Computed values

r²SCAN gives Al3Cu3SeS5 (No. 157) (remark: doubtful: the gap is so narrow that the bands may be crossed or inverted) a computed minimum direct band gap of 0.145 eV. r2SCAN+rVV10 gives Hf3VC2Si2 (P3m1) a V/N of 14.3 Å^3/atom. LAK gives Sn2AsPS6 (No. 146) a hole conductivity effective mass (directional harmonic mean) of 0.825 m₀. PBEsol+DMFT predicts that RuLu (No. 221) has a largest long-lived d-shell local moment in the paramagnetic state of 0.082 μB, a largest equal-time local magnetic moment of any d shell of 1.429 μB and a quasiparticle mass enhancement of 1.129. vdW-DF3-opt2 gives MgBa2P2 (No. 36) a ΔH_f of -1.05 eV atom⁻¹. rVV10 predicts that VHf2Se4Te2 (No. 156) has a softest optical mode frequency at q = 0 (negative if unstable) of 18.02 cm^-1. GGA-PBEsol gives AgLi (No. 166) a V/N of 15.8 Å^3/atom. Measurements on AgLi (Pm-3m) find a volume of 15.90 Å³/atom (diffraction). optB88-vdW gives Nb2Zr3MoN6 (No. 187) (constrained to the HfZr3Nb2N6 lattice) an electronic density of states near the Fermi level (within about 0.4 eV) of 0.497 states/eV per atom. HSE06+D3(BJ) gives TiS2 (No. 186) (+2.4% (0001) biaxial strain) a computed VBM–CBM gap of 0.73 eV. In experiments on unstrained TiS2 (C6 (CdI2 type), P-3m1), the optical gap is 0.7 eV (298 K, near-stoichiometric, slightly Ti-rich). GGA-PBEsol predicts that NiTi2 (No. 139) has an electronic density of states near the Fermi level (within about 0.2 eV) of 0.754 states/eV per atom, an average v_F of 3.437 10⁵ m/s, a directionally averaged bare plasma frequency of 4.447 eV, a Drude ħω_p (ab-plane component) of 4.648 eV, a bare c-axis plasma frequency ω_p,c of 4.016 eV and an orientation-averaged ρλ product of 10.11 10⁻¹⁶ Ω m². WC predicts that Pt3Rh (No. 221) (remark: doubtful) has an average v_F of 3.129 10⁵ m/s. GGA-PBEsol gives TaZr3C2N2 (No. 166) (-1.5% (0001) biaxial strain) a computed VBM–CBM gap of 0.00 eV.